Compound	Space group	System	experiment	Functional	Result
TiSnS4	Imma, #74	-0.5% uniaxial deformation along [010]	-	DFT (PBE)	longest distance from Ti to its first shell of neighbours 2.497 Å; mean transverse strain 0.127 %
orthorhombic InS	Pnnm, #58	initialized in the P21/c phase	density 5.18 g/cm³, a = 4.451, b = 10.65, c = 3.946 Å (orthorhombic, single crystal, 275 K, single-crystal X-ray diffraction, on the paper's own axes)	DFT (PBEsol)	density 5.316 g/cm³; mean distance to the nearest neighbour 2.514 Å; lattice constant a 4.369 Å; lattice constant b 10.66 Å; lattice constant c 3.941 Å; shortest distance from In to another atom 2.514 Å
MoSe2	-	two-dimensional crystal	-	DFT (PBEsol)	mean in-plane Young's modulus of the sheet 113.5 N/m
TiNbO4	I-4m2, #119	(001)-plane biaxial strain: -1.2%	-	DFT (PBEsol)	strain normal to the (001) plane 2.430 %